Calculated properties

When bulk In3PAs2 (alloy, F-43m) is measured, the band gap is 0.7 eV (0 K, transmission edge and photoluminescence). We ran LDA on the (100) facet of In3PAs2 [Imm2] (4.3 Å thick film) and found that its theoretical band gap is 1.61 eV.

When the (100) surface of B11 TiAu [P4/nmm] (8.3 Å film) is calculated with HSE06, the density of states within about 0.2 eV of the Fermi level is 0.702 states/eV per atom.

We ran HSE06 on a neutral Cr monovacancy (V_Cr) in HfWCr4 [F-43m] (24-atom host supercell, chemical potentials taken from the elemental phases) (remark: doubtful: it includes the strain energy of another functional's geometry) and found that its defect formation energy is 2.18 eV.

When the (101) facet of AuAgIn4 [P4/mmm] (7.6 Å thick film) is calculated with PBEsol, the theoretical band gap is 0.00 eV.

We ran PBEsol on InAl3B2P6 [P3m1] and found that its theoretical gap between filled and empty levels is 0.000 eV.

When the (100) facet of Hf3Si [I4/mmm] (8.2 Å thick film) is calculated with r2SCAN, the surface energy is 1.77 J/m².

We ran LDA on a Sn-on-Sb substitution (Sn_Sb) (site 2 of 5) in In2Ga4PSb5 [P3m1] (5% Sn doping) (remark: doubtful) and found that its net spin moment of the cell is 0.000 μB and its largest spin moment on one atom is 0.000 μB.

We ran SevenNet-0 (machine-learned potential) on Ag3La2GaO6 [C2/m] and found that its energy of formation is -1.82 eV per atom.

We ran HSE06 on an Au-on-In substitution (Au_In) in Ti3In [Pm-3m] (1 out of 8) and found that its substitution energy is -0.40 eV.

When Sr6PtBi2 [P-62m] is calculated with r2SCAN+SOC, the density of states within about 0.2 eV of the Fermi level is 0.605 states/eV per atom.

When MoSeTe [Pnnm] is calculated with r2SCAN, the mean electron mass is 0.49 electron masses.

We ran r2SCAN on a neutral Zn-on-Ti antisite defect (Zn_Ti) (site 2 of 5) in Ti12ZnGa3 [P4/mmm] (cell size N_atoms = 32) and found that its mean outward shift of the defect site's first shell of neighbours is -0.035 Å and its largest shift of a host atom is 0.127 Å.

In experiments on BaLa2MnS5 (I4/mcm), the ordered moment is 4.21 μB (for Mn, at 7 K, by neutron diffraction, on a powder). We ran r2SCAN on BaLa2MnS5 [I4/mcm] (remark: not the ground state) and found that its largest spin moment on one atom is 4.115 μB.

When a Zr-on-Y substitution (Zr_Y) in YRh2PtB [P2/m] (1 out of 6) is calculated with r2SCAN, the density of states within about 0.4 eV of the Fermi level is 0.320 states/eV per atom.

We ran EAM (force field) on Ta2Ni3Al [P63/mmc] and found that its shear modulus (Hill average) is 39.06 GPa, its Young's modulus (Hill average) is 107.5 GPa, its elastic constant C11 is 208.7 GPa, its elastic constant C12 is 111.8 GPa, its elastic constant C13 is 107.6 GPa and its elastic constant C33 is 226.1 GPa.

When a neutral Al monovacancy (V_Al) (site 1 of 3) in Ba2MgZn3Al4 [P-4m2] (30-atom host supercell, chemical potentials taken from the elemental phases) is calculated with PBEsol, the defect formation energy is 1.34 eV.

We ran r2SCAN+D3(BJ) on a neutral Te monovacancy (V_Te) (next to 2 Cd and 2 Mg) in Mg2Cd3Se2Te3 [Imm2] (cell size N_atoms = 30) and found that its theoretical widest gap near the Fermi level is 1.614 eV and its theoretical gap between filled and empty levels is 1.614 eV.

When a W-on-vanadium substitution (W_V) in tetragonal VIr (1 out of 16) is calculated with r2SCAN, the density of states within about 0.4 eV of the Fermi level is 0.972 states/eV per atom.

We ran PBEsol on the (100) facet of Pt2ZnGa2 [P4/mbm] (13.9 Å thick film) and found that its surface energy is 1.64 J/m².

We ran r2SCAN+D4 on an Al-on-C substitution (Al_C) in CsCOF3 [P21/c] (12.5% Al doping) and found that its net spin moment of the cell is 1 μB and its largest spin moment on one atom is 0.781 μB.

When RhPt3Sb8 [R-3] is calculated with OFR2, the density of states within about 0.4 eV of the Fermi level is 0.385 states/eV per atom.

We ran MACE-MPA-0 (machine-learned potential) on Y8ON5 [Cmmm] and found that its volume is 16.9 Å³ per atom.

We ran HISS on TaTi2Mo5 [P42/mmc] and found that its density of states within about 0.4 eV of the Fermi level is 0.901 states/eV per atom.

When a neutral Si monovacancy (V_Si) (site 5 of 7) in Sn5Si7 [Pmm2] (cell size N_atoms = 24) is calculated with rSCAN, the theoretical gap between filled and empty levels is 0.000 eV.

When Hf4CrN3 [P63/mmc] is calculated with r2SCAN, the density of states within about 0.4 eV of the Fermi level is 0.388 states/eV per atom, the spin polarisation near the Fermi level is 23.63 % and the largest spin moment on one atom is 3.054 μB.

When the (101) facet of W3RuIr2 [P4/mmm] (8.0 Å thick film) is calculated with HSE12s, the density of states within about 0.2 eV of the Fermi level is 0.737 states/eV per atom.

We ran MACE-MPA-0 (machine-learned potential) on a neutral Pd monovacancy (V_Pd) in La2Pt3PdSn2 [P3m1] (32-atom host supercell, chemical potentials taken from the elemental phases) and found that its defect formation energy is 1.04 eV.

We ran LDA on the (010) surface of Cs4RuO4 [C2/m] (6.6 Å film) (remark: doubtful: it includes the strain energy of another functional's geometry) and found that its surface energy is 0.47 J/m².

We ran BEEF-vdW on an As-on-Se substitution (As_Se) in Ga2Se2Te [I41md] (1 out of 12) (remark: doubtful: it includes the strain energy of another functional's geometry) and found that its substitution energy is 1.50 eV.

When the (110) facet of RuPdGa2 [Fm-3m] (4.3 Å thick film) is calculated with HSE06, the theoretical band gap is 0.00 eV.

When a C-on-N substitution (C_N) (next to 1 Mo and 5 Nb) in Nb3MoN4 [Amm2] (25% C doping) is calculated with SOGGA, the density of states within about 0.4 eV of the Fermi level is 0.175 states/eV per atom.

When the (101) facet of Y5Ru4Ni [P4/mmm] (6.6 Å thick film) is calculated with PBEsol, the work function is 3.51 eV.